We ran PET-OMat-S (machine-learned potential) on orthorhombic InAl2SbAs2 [Imm2] and found that its volume is 28 Å³ per atom.
When monoclinic SiSBr2 [C2/m] is calculated with DFT (LDA), the volume is 25 Å³ per atom.
When monoclinic AlNbO4 [C2/m] is calculated with LAK, the volume is 12 Å³ per atom.
When wurtzite CdSe [P6_3mc] is calculated with DFT-PBEsol, the volume is 28 Å³ per atom. As measured, it has a volume of 28.05 Å³/atom (diffraction).
When hexagonal Ta2NbN3 (tantalum niobium nitride) [P-6] is calculated with optB88-vdW, the volume is 12 Å³ per atom.
We ran DFT-PBEsol on orthorhombic Fe3CoPd4Ni4 intermetallic [Pmm2] and found that its volume is 12 Å³ per atom.
We ran DFT-PBEsol on orthorhombic Ta3CN2 [Amm2] and found that its volume is 11 Å³ per atom.
We ran PET-OMAD-S (machine-learned potential) on tetragonal GeBi2S2Te2 [I-4m2] and found that its volume is 27 Å³ per atom.
We ran DFT-r2SCAN on B2 MgY [Pm-3m] and found that its volume is 28 Å³ per atom. Experiment gives it a volume of 27.37 Å³/atom (diffraction).
We ran CHGNet 0.3.0+D3(BJ) (machine-learned potential) on cubic InB3P4 [P-43m] (uniaxial [111] strain of +2.4%) and found that its volume is 14 Å³ per atom.
We ran PBE+D3(BJ) on InAs [P63/mmc] (at 4 GPa) and found that its volume is 22 Å³ per atom. Measurements on InAs (F-43m) at ambient pressure find a volume of 27.79 Å³/atom (diffraction).
When orthorhombic ZrCoSi2 (zirconium cobalt silicide) [Pmn2_1] is calculated with DFT-PBEsol, the volume is 14 Å³ per atom.
When O3-NaCrO2 [R-3m] (-2% uniaxial strain along [1-100]) is calculated with DFT (LDA) (remark: not the ground state), the volume is 10 Å³ per atom.
We ran DFT-PBE on hexagonal Na2LiSbO4 [P-6m2] and found that its volume is 13 Å³ per atom.
We ran DFT-PBE on rhombohedral MgZrBi2 intermetallic [R-3m] and found that its volume is 29 Å³ per atom.
When SnSi3C2Ge2 [Cmm2] (at 7.5 GPa) is calculated with GFN1-xTB (tight binding), the volume is 15 Å³ per atom.
We ran DFT-PBEsol on orthorhombic PbNi2O3 (lead nickel oxide) [Cmmm] (remark: doubtful) and found that its volume is 13 Å³ per atom.
When Pd2Ge [P63/mmc] is calculated with DFT-PBE, the volume is 16 Å³ per atom.
We ran PET-MAD-S 1.6 (machine-learned potential) on monoclinic ordered K0.5Na0.5HTe [Pm] (uniaxial [010] strain of +1.2%) and found that its volume is 27 Å³ per atom.
We ran PET-MAD-S 1.6 (machine-learned potential) on monoclinic HfSi4C5 [Cm] and found that its volume is 11 Å³ per atom.
When Sb8Te9 [R-3m] (-1% uniaxial strain along [11-20]) is calculated with PET-MAD-S 1.6+D3(BJ) (machine-learned potential), the volume is 32 Å³ per atom. When unstrained Sb8Te9 (R-3m) is measured, the volume is 31.85 Å³/atom (293 K, diffraction).
We ran DFT-r2SCAN on orthorhombic PbSi3C2Ge2 [Cmm2] and found that its volume is 17 Å³ per atom.
When beta-GaN (under 8 GPa) is calculated with DFT-r2SCAN, the volume is 11 Å³ per atom. In experiments on GaN (P63mc) at ambient pressure, the volume is 11.52 Å³/atom (diffraction).
We ran PET-OMAD-S (machine-learned potential) on HfSi3C4 [P3m1] (at 15 GPa) and found that its volume is 11 Å³ per atom.